{"compound": "HfZrMoN3", "space_group": "P63mc", "method": "optB88-vdW", "remark": "doubtful: it includes the strain energy of another functional's geometry", "formation enthalpy [eV per atom]": -1.40}
{"compound": "PbSi7", "space_group": "Cmm2", "method": "r2SCAN+SOC", "remark": "doubtful: it includes the strain energy of another functional's geometry", "formation enthalpy [eV per atom]": 0.26}
{"compound": "K2AuCuTe2", "space_group": "C2/m", "method": "DFT-r2SCAN", "lowest zone-centre optic mode frequency (negative when imaginary) [1/cm]": 14.22, "average ε_∞": 5.287, "long-wavelength index of refraction (isotropic average)": 2.299}
{"compound": "Cd3Zn2S5", "space_group": "R3m", "method": "rVV10", "calculated energy band gap [eV]": 1.03}
{"compound": "Ruddlesden-Popper Sr2TiO4", "space_group": "I4/mmm", "method": "PET-OMat-S (machine-learned potential)", "volume per atom [Å³ per atom]": 13.9, "measured": "volume 13.58 Å³/atom (diffraction)"}
{"compound": "Ba5SrSSe3Te2", "space_group": "Cm", "method": "vdW-DF-C09", "hole effective mass m_h* harmonically averaged over directions [m_0]": 0.454}
{"compound": "MgHg4Se2Te3", "space_group": "R3m", "method": "MACE-MPA-0 (machine-learned potential)", "remark": "without LO-TO splitting", "top zone-centre optical mode [1/cm]": 245}
{"compound": "Ba2SrSeO6", "space_group": "Fm-3m", "method": "AM05", "calculated energy band gap [eV]": 2.08}
{"compound": "Hg5Se2Te3", "space_group": "R3m", "system": "-0.75% uniaxial strain along [1-100]", "method": "DFT-PBEsol", "remark": "without LO-TO splitting", "top zone-centre optical mode [1/cm]": 165}
{"compound": "TiIrCuAl", "space_group": "F-43m", "method": "DFT-PBEsol", "formation enthalpy [eV per atom]": -0.65}
{"compound": "SiBr4", "space_group": "I-42m", "system": "at p = 1 GPa", "method": "PET-OMAD-S+D3(BJ) (machine-learned potential)", "remark": "without LO-TO splitting", "top zone-centre optical mode [1/cm]": 472}
{"compound": "chalcopyrite ZnSnN2", "space_group": "I-42d", "system": "at 2.5 GPa", "method": "ωB97X", "calculated energy band gap [eV]": 5.99}
{"compound": "Al3P2As", "space_group": "I-4m2", "system": "(110) biaxial strain, ε = +0.5%", "method": "GFN1-xTB (tight binding)", "strain energy [meV atom⁻¹]": 0.316, "average of the two in-plane principal stresses (tension taken as positive) [GPa]": 0.469}
{"compound": "Zr3RhAl3Ge2", "space_group": "P-62m", "method": "DFT-r2SCAN", "volume per atom [Å³ per atom]": 17.3}
{"compound": "Sc2InGaN4", "space_group": "R3m", "method": "DFT-PBEsol", "volume per atom [Å³ per atom]": 11.0}
{"compound": "ScZrV2As2", "space_group": "I4mm", "method": "PET-OMAD-S (machine-learned potential)", "volume per atom [Å³ per atom]": 16.1}
{"compound": "HfTiIr4Zn2", "space_group": "P4/mmm", "method": "PBEsol+DMFT", "maximum dynamically screened moment of a d shell in the paramagnetic state [μB]": 0.019, "largest instantaneous d-electron local moment [μB]": 1.522, "quasiparticle mass renormalization": 1.015}
{"compound": "In4TeS3", "space_group": "Pm", "method": "DFT-r2SCAN", "hole effective mass m_h* harmonically averaged over directions [m_0]": 0.722, "G_Hill [GPa]": 17.16, "E_VRH [GPa]": 41.33, "highest Gamma-point phonon wavenumber of the calculated cell [1/cm]": 317.5, "energy of mixing ΔE_mix (reference states: InS and InTe, both in space group Pnnm) [meV atom⁻¹]": 29.88, "polycrystalline Poisson's ratio ν (Hill average)": 0.204}
{"compound": "KRbLi2ZrTe4", "space_group": "P2", "method": "DFT-HSE06", "unit-cell parameter a [Å]": 6.652, "lattice parameter b [Å]": 6.629, "unit cell dimension c [Å]": 7.964, "density [g cm⁻³]": 3.797, "average distance from each atom to its closest neighbor [Å]": 2.994, "conventional unit cell angle β [degrees]": 112.9}
{"compound": "Na2Cu2ZrS4", "space_group": "C2/m", "method": "SevenNet-0 (machine-learned potential)", "remark": "without LO-TO splitting", "top zone-centre optical mode [1/cm]": 303}
{"compound": "zinc-blende BeS", "space_group": "F-43m", "system": "(111) biaxial strain, ε = -0.5%", "method": "PET-OMat-S (machine-learned potential)", "κ_l,avg (300 K) [W/(m·K)]": 175.1, "in-plane (⊥ c) lattice thermal conductivity at 300 K [W/(m·K)]": 171.8, "c-axis lattice thermal conductivity at 300 K [W/(m·K)]": 181.6, "average lattice thermal conductivity of the isotopically pure crystal at 300 K [W/(m·K)]": 189.9}
{"compound": "LaNiSn", "space_group": "P4/nmm", "method": "DFT-HSE06", "calculated energy band gap [eV]": 0.00, "measured": "LaNiSn (Pnma): band gap 0 eV (a metal, no gap)"}
{"compound": "TlCdSbCl6", "space_group": "P312", "method": "MGGAC", "hole effective mass m_h* harmonically averaged over directions [m_0]": 1.537}
{"compound": "BaCo2F6", "space_group": "P-31m", "system": "+0.8% [11-20] uniaxial strain", "method": "DFT-HSE06", "remark": "without LO-TO splitting", "top zone-centre optical mode [1/cm]": 440}